When hexagonal WO₃ (P6/mmm) is calculated with PBEsol, the ΔE (vs. P4/ncc phase) is 18.53 meV/atom.
When Ge3Sn (P-4m2) is calculated with PBE, the mean atomic volume is 26.9 A^3/atom.
We ran PBEsol on C5 Hf2 W1 Zr2 (R3̄m) ((0001) in-plane biaxial strain of -0.5%) and found that its mean atomic volume is 11.9 A^3/atom.
We ran r²SCAN+D3(BJ) on TaMoS2Se2 (P-6m2) and found that its lowest optical phonon frequency at Γ (imaginary shown as negative) is 22.81 1/cm.
When Al2 As2 Ga1 P1 (I4̄m2) (biaxially strained by +3% in the (001) plane, cell otherwise fixed) is calculated with PBE (remark: doubtful), the mean high-frequency relative permittivity is 11.05 and the zero-frequency electronic refractive index (directional average) is 3.324.
We ran PBE on In1 Mg3 Mn2 (Fd3̄m) and found that its largest local magnetic moment (spin contribution) is 3.450 μB.
When Br6 Cs2 Hg1 Pb1 (P4/mmm) is calculated with SevenNet-0 (machine-learned potential), the second-order elastic constant C44 is 4.84 GPa.
When Bi1 Cl1 O2 Sr1 (Cmcm) is calculated with PET-OMat-S+D3(BJ) (machine-learned potential), the bulk modulus B is 43 GPa.
We ran PET-OMat-S (machine-learned potential) on Be1 P2 Sc2 Te1 (P6̄m2) and found that its mean atomic volume is 24.2 A^3/atom.
We ran PBE+D3(BJ) on ordered Hf₀.₅Zr₀.₅S₂ (P3̄m1) ((0001) in-plane biaxial strain of +2.4%) and found that its directionally averaged hole effective mass (harmonic mean) is 0.674 m₀, its strain-induced change in total energy is 11.99 meV/atom and its average of the two in-plane principal stresses (tension taken as positive) is 3.646 GPa.
When tetragonal HfO₂ ((001) in-plane biaxial strain of +1%) is calculated with CHGNet 0.3.0 (machine-learned potential), the lowest optical phonon frequency at Γ (imaginary shown as negative) is 35.71 1/cm.
When C2 Si1 Ti1 (P6₃mc) is calculated with revTPSS (remark: doubtful: it includes the strain energy of another functional's geometry), the ΔHf is -0.17 eV per atom.
When Ge2 La1 O6 Rb1 (P4/mmm) is calculated with PBEsol, the calculated density is 6.815 g/cm^3, the ⟨dNN⟩ is 2.061 Å, the a is 3.844 Å, the unit cell dimension c is 7.677 Å and the average distance from the Ge site to its 6 nearest neighbors is 1.932 Å.
We ran PBE+D4 on a sheet of InS (remark: without LO-TO splitting) and found that its highest phonon wavenumber at q = 0 (without LO–TO splitting) is 288 1/cm.
When Ag1 Al1 Au4 (P6̄m2) is calculated with PET-OMat-S (machine-learned potential), the second-order elastic constant C11 is 149.7 GPa, the second-order elastic constant C12 is 136.4 GPa, the second-order elastic constant C13 is 83.18 GPa, the second-order elastic constant C33 is 189.1 GPa and the second-order elastic constant C44 is -2.29 GPa.
When As1 In3 P2 (I4̄m2) is calculated with PBE, the effective mass of electrons is 0.03 m₀.
When AgCoO2 (R-3m) (+1.5% uniaxial strain along [0001], other dimensions held) is calculated with CHGNet 0.3.0+D3(BJ) (machine-learned potential), the lowest optical phonon frequency at Γ (imaginary shown as negative) is 55.75 1/cm.
When 2H-SiC (P6₃mc) (under +1.12% shear between [0001] and [11̄00]) is calculated with GFN1-xTB (tight binding), the strain-induced change in total energy is 0.475 meV/atom and the τ_shear is 1.202 GPa.
When Hf1 N2 W1 (P6̄m2) ((0001) in-plane biaxial strain of +2.4%) is calculated with PBEsol, the density of states within about 0.2 eV of the Fermi energy is 0.400 states/eV per atom and the mean magnitude of the group velocity on the Fermi surface is 3.018 10⁵ m/s.
When orthorhombic tridymite (SiO₂) (C222₁) is calculated with r²SCAN (remark: doubtful), the directionally averaged hole effective mass (harmonic mean) is 2.694 m₀.
We ran r²SCAN on Ge1 Sc2 Te4 (I4̄m2) and found that its ΔHf is -0.94 eV per atom.
When Ge1 Si1 W1 (Cm) ([010] axis strained uniaxially by -1.5%) is calculated with r²SCAN, the mean atomic volume is 14.1 A^3/atom.
When As1 Bi1 Cu2 Mn2 (P4mm) is calculated with PW91, the density of states within about 0.2 eV of the Fermi energy is 0.535 states/eV per atom, the spin polarization P close to the Fermi level is -34.98 % and the largest local magnetic moment (spin contribution) is 3.848 μB.
We ran rVV10 on ordered Sn₀.₅Ge₀.₅O (P4mm) and found that its directionally averaged hole effective mass (harmonic mean) is 1.285 m₀.
We ran PBE on Li2 Ni3 O8 Sb1 (R3̄m) ((0001) in-plane biaxial strain of +1.5%) and found that its density of states within about 0.4 eV of the Fermi energy is 0.392 states/eV per atom, its spin polarization P close to the Fermi level is 94.71 % and its largest local magnetic moment (spin contribution) is 0.768 μB.
We ran PET-OMat-S (machine-learned potential) on HfCoNiSi2 (Cmme) (remark: without LO-TO splitting) and found that its highest phonon wavenumber at q = 0 (without LO–TO splitting) is 506 1/cm.
When WLi (Pmma) is calculated with PBE, the ΔHf is 0.63 eV per atom.
We ran PBEsol on ordered Hf₀.₂₅Zr₀.₇₅S₂ (I4̄2m) and found that its directionally averaged hole effective mass (harmonic mean) is 0.406 m₀.
When Ga2 Sc1 Zr1 (Pmmm) ((001) in-plane biaxial strain of -2%) is calculated with PBEsol, the a is 2.983 Å, the b is 3.847 Å, the unit cell dimension c is 6.198 Å, the calculated density is 6.435 g/cm^3, the ⟨dNN⟩ is 2.879 Å and the smallest first-neighbour distance of scandium is 2.873 Å.
When ordered Mg₀.₂₅Zn₀.₇₅O (Cm) (biaxially strained by -4.5% in the (100) plane, cell otherwise fixed) is calculated with PET-OMAD-S (machine-learned potential), the strain-induced change in total energy is 50.54 meV/atom and the average of the two in-plane principal stresses (tension taken as positive) is -16.51 GPa.
We ran SevenNet-l3i5 (machine-learned potential) on Al1 Ru1 (Pm3̄m) (with the lattice vectors of NiAl) and found that its Voigt–Reuss–Hill shear modulus is 116.8 GPa, its E_VRH is 311.6 GPa, its second-order elastic constant C11 is 494.9 GPa, its second-order elastic constant C12 is 221.3 GPa, its second-order elastic constant C44 is 105.1 GPa and its Poisson's ratio (Voigt–Reuss–Hill average) is 0.334. As measured, unstrained Al1 Ru1 (Pm-3m) has a shear modulus of 106 GPa (polycrystal, experimental column of Table 8), a Young's modulus of 267 GPa and a Poisson's ratio of 0.28 (polycrystal, experimental column of Table 8).
We ran PBEsol on Au1 Pd1 Sn8 (C222) ((001) in-plane biaxial strain of +1%) and found that its density of states within about 0.2 eV of the Fermi energy is 0.438 states/eV per atom.